Simulation summary

DFT (r2SCAN) run on CeFeB4 (space group Pbam) finished: E_form = -0.51 eV per atom
G0W0 with spin-orbit coupling run on MgZnTe₂ (space group P4̄m2, #115) finished: computed bandgap energy = 2.84 eV
DFT (r2SCAN) run on InAl₂As₃ (space group Cc, #9), (010) surface plane finished: valence band maximum below the vacuum level = 5.43 eV
DFT (r2SCAN) run on Mn₂Fe₃Ga₃ (space group Pmmm, #47) finished: E_form = -0.13 eV per atom
r2SCAN+rVV10 run on InBF₄ (space group Pnma, #62) finished: B0 = 23 GPa
r2SCAN+rVV10 run on Cd(NO3)(OH)·H2O (space group Pbca) finished: B0 = 19 GPa
DFT (r2SCAN) run on Zr48Si15Bi (space group P1) finished: shear modulus G = 58 GPa, tensile modulus = 150 GPa
r2SCAN+rVV10 run on Pd₂AuBi (space group Fm3̄m, #225) finished: density = 14.28 g/cm³, energy relative to competing phases = 18 meV per atom, E_coh per atom = 3.98 eV per atom, total density of states (TDOS) at EF = 0.33 per eV per atom
an optimally tuned hybrid with spin-orbit coupling run on Ag₃CuCl₄ (space group Pmn2₁, #31) finished: computed bandgap energy = 2.97 eV
the study of a defect (r2SCAN, against HSE06's band edges) run on zinc-blende BP (space group F-43m), Ru on B's site finished: defect formation energy E_f (EF at midgap, most favorable chemical potentials) = 3.23 eV
perturbation theory for the dielectric response (r2SCAN) run on K₂SeO₃ (space group P3̄, #147) finished: clamped-ion dielectric constant ε∞ for polaron modeling = 2.55
DFT (r2SCAN) run on MnInO₃ (space group P6₃/mmc, #194) (remark: the magnetic order is undecided) finished: maximum on-site magnetic moment = 3.13 μB, volume magnetization μ0M = 0.00 T; vs expt.: MnInO3 (P63cm): ordered moment 3.25 μB (for Mn, at 1.5 K, by neutron diffraction, on a powder)